Computed values

At the rev-vdW-DF2 level, BSb [P63/mmc, No. 194] shows an average volume per atom of 23.4 A^3/atom.
At the Stillinger-Weber (force field) level, Zn2SSe [P3m1, No. 156] (+3% isotropic strain within the (0001) plane) shows an average volume per atom of 22.1 A^3/atom.
At the PBE+U level, the barium rhenium manganese oxide Ba3Re2MnO9 [P63/mmc, No. 194] shows an average volume per atom of 14.3 A^3/atom.
According to SevenNet-l3i5 (machine-learned potential), Ru2NiAl intermetallic [Fm-3m, No. 225] (under 8 GPa pressure) has an average volume per atom of 12.6 A^3/atom.
At the MACE-MPA-0 (machine-learned potential) level, WNbIrPt intermetallic [Pmm2, No. 25] shows an average volume per atom of 15.7 A^3/atom.
At the rigid-ion Morse (force field) level, the lithium nickel zirconium oxide Li2NiZrO4 [C2/m, No. 12] ([010] axis strained uniaxially by -0.8%) shows an average volume per atom of 10.1 A^3/atom.
According to PET-OMat-S (machine-learned potential), CoCd2 [Fddd] has an average volume per atom of 18.2 A^3/atom.
According to DFT-LDA, the strontium gallium niobium oxide Sr2GaNbO6 [P4/mmm, No. 123] has an average volume per atom of 12.1 A^3/atom.
At the LAK level, 6H-SiC shows an average volume per atom of 10.4 A^3/atom. Experimentally, SiC (P63mc) has a volume of 10.36 Å³/atom (6-layer polytype, diffraction).
At the GGA-PBEsol level, HfO2 [Pca21] (+1% uniaxial strain along [100]) shows an average volume per atom of 11.0 A^3/atom. As measured, unstrained HfO2 (P21/c) has a volume of 11.53 Å³/atom (diffraction).
At the DFT-LDA level, the cesium oxide CsO [Immm, No. 71] (under 1 GPa pressure) shows an average volume per atom of 23.0 A^3/atom. In the lab, CsO (Immm) at ambient pressure shows a volume of 26.11 Å³/atom (diffraction).
At the GGA-PBE level, Zr2Fe3Ge [P63/mmc] (+1% uniaxial strain along [0001]) shows an average volume per atom of 14.9 A^3/atom.
According to GGA-PBE, the cadmium magnesium telluride CdMgTe2 [P3m1, No. 156] has an average volume per atom of 35.4 A^3/atom.
According to PET-OMAD-S (machine-learned potential), BeHg3S3Se [R3m] has an average volume per atom of 23.1 A^3/atom.
According to PBE+D3(BJ), the cadmium tin zinc oxide Cd2SnZnO4 [Pm, No. 6] (+2.4% isotropic strain within the (001) plane) has an average volume per atom of 15.3 A^3/atom.
At the rigid-ion Morse (force field) level, cubic SrTiO3 [Pm-3m] (-2% uniaxial strain along [110]) shows an average volume per atom of 12.0 A^3/atom. In experiments on unstrained SrTiO3 (Pm-3m), the volume is 11.85 Å³/atom (diffraction).
According to PET-MAD-S 1.6 (machine-learned potential), Au5Pd3Sn8 intermetallic [P-3m1, No. 164] has an average volume per atom of 21.8 A^3/atom.
According to GGA-PBEsol, the hafnium niobium nitride HfNb2N3 [I4/mmm, No. 139] has an average volume per atom of 10.8 A^3/atom.
According to MACE-MPA-0 (machine-learned potential), Sr2FeH6 [Fm-3m] has an average volume per atom of 11.3 A^3/atom.
At the MACE-MPA-0 (machine-learned potential) level, Pd3Ag3Sn2 intermetallic [Pmm2, No. 25] shows an average volume per atom of 17.8 A^3/atom.
According to PET-MAD-S 1.6+D3(BJ) (machine-learned potential), Zn2AsBr [P2, No. 3] (-1.6% isotropic strain within the (001) plane) has an average volume per atom of 22.2 A^3/atom.
According to GGA-PBEsol, TiCoNi2Al2 intermetallic [Amm2, No. 38] has an average volume per atom of 12.2 A^3/atom.
At the DFT-LDA level, Ca2NH [P-3m1, No. 164] shows an average volume per atom of 15.1 A^3/atom. In experiments on Ca2NH (Fd-3m), the volume is 16.28 Å³/atom (293 K, diffraction).
At the PET-MAD-S 1.6 (machine-learned potential) level, Al3NAsSb [P3m1] shows an average volume per atom of 20.1 A^3/atom.